PBEsol gives ZrVFe3Co [R3m, rhombohedral] (remark: doubtful) a formation energy per atom of -0.18 eV per atom. HSE06 gives Cs4CdSc2Cl12 [R-3m, rhombohedral] (remark: doubtful) an average electron effective mass of 2.07 m_0. SG4 predicts that Au3Ag4Cu2Bi3 [P3m1, trigonal] has a calculated energy band gap of 0.00 eV. PBEsol predicts that Al4B2N2As3P [P1, triclinic] has an average volume per atom of 14.8 Å³ per atom. AM05 predicts that A15 Nb3Al [Pm-3n, cubic] has a D(E) averaged from about 0.2 eV below to about 0.2 eV above EF of 1.526 states/eV per atom. r2SCAN+SOC gives Ti3In [P4/mmm, tetragonal] (remark: doubtful) an average Fermi velocity of 2.448 10⁵ m/s. HSE06+BSE gives ilmenite ZnSnO3 (sheared by +2.25% between the [11-20] and [0001] axes) a reflectivity at 589 nm of 12.86 % and a real refractive index (589 nm) of 2.118. PBEsol predicts that Ca2MgAu2 [Immm] has a compression modulus of 55 GPa. HSE06 gives ordered Sn0.5Ge0.25Si0.25N [I-42m, tetragonal] a calculated energy band gap of 0.00 eV. HSE06 predicts that CaSiCl6 [Fm-3m, cubic] (remark: doubtful) has a direction-averaged hole mass mh (harmonic mean) of 1.702 m_0. PBEsol predicts that SnSe2 [Pbca, orthorhombic] has a D(E) averaged from about 0.4 eV below to about 0.4 eV above EF of 0.359 states/eV per atom, an isotropic shear modulus μ (Hill approximation) of 3.35 GPa, an E_Hill of 9.69 GPa, a Hill-averaged Poisson ratio of 0.447, a longitudinal acoustic velocity (polycrystalline average) of 2.532 km s⁻¹ and a vt (polycrystal) of 0.787 km s⁻¹. r2SCAN predicts that LaCuGe [P-6m2] has an average volume per atom of 22.0 Å³ per atom. AM05 gives RuPd2Pt6 [Immm, orthorhombic] (remark: doubtful) a net magnetization of 0.15 μB/atom. PBEsol predicts that TaAlRu [Pmma, orthorhombic] has a compression modulus of 195 GPa. HSE06 gives FeIr2Ga3 [P4/mmm, tetragonal] a formation energy per atom of -0.27 eV per atom. PET-OMat-S (machine-learned potential) gives Mn3S2Se [P6_3mc, hexagonal] an average volume per atom of 23.7 Å³ per atom. LDA gives PbFCl-type BaFI an average volume per atom of 26.8 Å³ per atom. Experiment gives it a volume of 28.74 Å³/atom (diffraction). r2SCAN+SOC gives tetragonal scheelite BiVO4 ((001)-plane biaxial strain: +0.8%) an average volume per atom of 12.8 Å³ per atom. When unstrained BiVO4 (Pbcn) is measured, the volume is 13.44 Å³/atom (diffraction). PBEsol gives Co4NiPt3 [Cm, monoclinic] a D(E) averaged from about 0.2 eV below to about 0.2 eV above EF of 0.961 states/eV per atom, a spin polarisation near the Fermi level of -67.92 % and a largest atomic spin magnetic moment of 1.849 μB. PBEsol predicts that Co5Ge3 [Cmmm, orthorhombic] ((010) plane strained biaxially by +2.4%, remaining dimensions unchanged) has a calculated energy band gap of 0.00 eV. r2SCAN0 gives ordered AgScTe1.5Se0.5 [Pc, monoclinic] a calculated Eg^dir of 3.434 eV. r2SCAN+D3(BJ) predicts that C6H3F5O3Se [P-1, triclinic] (P = 0.5 GPa) has a calculated Eg^dir of 3.794 eV. r2SCAN predicts that Sc5Al3 [P4/mmm, tetragonal] (remark: doubtful: it includes the strain energy of another functional's geometry) has a formation energy per atom of -0.37 eV per atom. optB88-vdW gives TaPt3 [Pm-3m] (+2% biaxial strain in the (110) plane, other dimensions held) a D(E) averaged from about 0.2 eV below to about 0.2 eV above EF of 1.379 states/eV per atom and an average Fermi velocity of 2.351 10⁵ m/s.